DFT results

InGa3P2Sb2 (P-4m2, #115)
functional: r2SCANh+SOC
calculated energy band gap: 0.70 eV

InAlO3 (R3m), at 6 GPa
functional: r²SCAN
min. optical phonon freq. at Γ (imag. as negative): 193.3 cm-1
isotropic average of the lattice thermal conductivity tensor at 300 K: 37.48 W m⁻¹ K⁻¹
lattice thermal conductivity perpendicular to the c axis at 300 K: 39.92 W m⁻¹ K⁻¹
lattice contribution to the c-axis thermal conductivity at 300 K: 32.60 W m⁻¹ K⁻¹
directionally averaged lattice thermal conductivity at 300 K without isotope scattering: 37.57 W m⁻¹ K⁻¹

Ag2GeS3 (Cc), +0.5% biaxial strain in the (010) plane
functional: r²SCAN
min. optical phonon freq. at Γ (imag. as negative): 20.69 cm-1

half-Heusler HfIrSb
functional: GGA-PBEsol
ΔEf: -0.93 eV atom⁻¹

TaMo2 (Fd-3m, #227)
functional: AM05
ΔEf: 0.05 eV atom⁻¹

Pd3Se2 (R32)
functional: GGA-PBEsol
density of states within about 0.2 eV of the Fermi energy: 0.358 states/eV per atom
Voigt–Reuss–Hill shear modulus: 34.72 GPa
modulus of elasticity (Hill average): 94.11 GPa
C11: 166.2 GPa
C12: 109.1 GPa
C13: 66.92 GPa

AlB2PAs2 (Imm2, #44), pressure: 5 GPa
functional: HSE
calculated energy band gap: 1.25 eV

RbZnSb (P-6m2, #187)
functional: GGA-PBEsol
mean atomic volume: 32.5 Å³ per atom

Ca2Ga3 (Immm, #71), at the lattice parameters of Ca2Al3
functional: HISS
calculated energy band gap: 0.00 eV

Sc2Ni2GeSi (P-6m2, #187)
functional: GGA-PBEsol
remark: without LO-TO splitting
highest optical phonon frequency at Γ: 366 cm-1

TiZr4 (I4/m)
functional: PET-OMat-S (machine-learned potential)
Voigt–Reuss–Hill shear modulus: 25.13 GPa
modulus of elasticity (Hill average): 68.60 GPa
C11: 112.5 GPa
C12: 68.18 GPa
C13: 73.70 GPa
C33: 106.8 GPa

cubic gallium nitride, ε_biax = +1.2% in the (110) plane
functional: GGA-PBEsol
remark: without LO-TO splitting
highest optical phonon frequency at Γ: 525 cm-1
measured: unstrained GaN (F-43m): highest zone-centre phonon = 552 cm⁻¹

RuNi2Cu (P-6m2, #187), ε_biax = +1% in the (11-20) plane
functional: r²SCAN
density of states within about 0.2 eV of the Fermi energy: 1.002 states/eV per atom
average Fermi velocity: 3.422 10⁵ m/s
energy difference ΔE with respect to the unstrained lattice: 2.874 meV/atom
mean in-plane stress σ∥ (positive = tensile): 3.842 GPa

ordered TaGe0.75Sn0.25 (Pm, #6)
functional: r²SCAN
min. optical phonon freq. at Γ (imag. as negative): -77.23 cm-1

YV2Al4 (I4/mmm, #139)
functional: GGA-PBEsol
resistivity ρ at 300 K: 29.5 μΩ cm

Pt4Ni (C2/m, #12)
functional: HSE
remark: doubtful: the cell isn't fully relaxed
net magnetic moment μ: 0.60 μB per atom

Cu3Si (Pmmm)
functional: GGA-PBEsol
density of states within about 0.2 eV of the Fermi energy: 0.316 states/eV per atom
average Fermi velocity: 8.280 10⁵ m/s
polarization-averaged intraband plasma energy: 7.714 eV
direction-averaged resistivity scaling figure of merit (ρ0λ): 7.932 10⁻¹⁶ Ω m²

CaCo2BP (I4mm, #107)
functional: r2SCAN+rVV10
mean atomic volume: 13.3 Å³ per atom

Sr2HfTe4 (Pbam)
functional: GGA-PBEsol
bulk modulus K: 37 GPa

MnNi2AuN (P4/mmm, #123)
functional: r²SCAN
cell parameter a: 3.842 Å
cell length c: 3.935 Å
ρ: 10.96 g/cc
nearest-neighbor distance averaged over all atoms: 2.090 Å
mean bond length at the Mn site for 2-fold coordination: 1.967 Å

Cd2HgZn3S6 (P3m1, #156), +2% biaxial strain parallel to (10-10), zero out-of-plane strain
functional: r²SCAN
remark: doubtful
mean clamped-ion dielectric constant: 6.016
static refractive index n(0) averaged over directions: 2.453

Be3HgS4 (P-43m, #215)
functional: TASK
CBM effective mass: 0.24 mₑ

Hf2Ti2Se5S3 (P1, #1)
functional: optB88-vdW
remark: doubtful: it includes the strain energy of another functional's geometry
ΔEf: -1.40 eV atom⁻¹

TaAl (P-6m2, #187)
functional: SG4
density of states within about 0.2 eV of the Fermi energy: 0.482 states/eV per atom
average Fermi velocity: 5.968 10⁵ m/s

CaC2N2Se2 (C2/c, #15), uniaxial strain ∥ [010]: +2.4%
functional: HSE06+BSE
binding energy of the lowest zero-momentum exciton: 1.028 eV
n_BSE(589 nm): 2.190

LaSc3O6 (R-3, #148)
functional: GGA-PBEsol
Voigt–Reuss–Hill shear modulus: 66.28 GPa
modulus of elasticity (Hill average): 171.3 GPa
C11: 286.8 GPa
C12: 128.4 GPa
C13: 66.67 GPa

In3GaTeS3 (Pm, #6), ε_biax = +1.5% in the (001) plane
functional: PET-MAD-S 1.6 (machine-learned potential)
energy difference ΔE with respect to the unstrained lattice: 1.707 meV/atom
mean in-plane stress σ∥ (positive = tensile): 0.671 GPa

MgScPt (Cmcm, #63), ε_biax = -3% in the (001) plane
functional: r²SCAN
cell parameter a: 4.197 Å
lattice parameter b: 8.974 Å
cell length c: 5.777 Å
ρ: 8.069 g/cc
nearest-neighbor distance averaged over all atoms: 2.711 Å
d_min(Pt–first shell): 2.696 Å

chalcopyrite CdSiAs2 (I-42d), +1.5% shear strain between [110] and [001]
functional: r²SCAN
remark: without LO-TO splitting
highest optical phonon frequency at Γ: 386 cm-1

TaMoCN (Pmm2)
functional: PET-OMat-S (machine-learned potential)
Voigt–Reuss–Hill shear modulus: 225.6 GPa
modulus of elasticity (Hill average): 555.4 GPa
VRH Poisson's ratio: 0.231
longitudinal wave speed cL in a polycrystal: 7.415 km s⁻¹
S-wave velocity of the polycrystalline material: 4.385 km s⁻¹
Debye temperature from elastic wave velocities: 655.9 K

SrAgF4 (I4/mcm)
functional: HSEsol
mean atomic volume: 15.1 Å³ per atom

Pd5PtAg2 (Immm, #71)
functional: r2SCAN+D3(BJ)-ATM
mean atomic volume: 15.3 Å³ per atom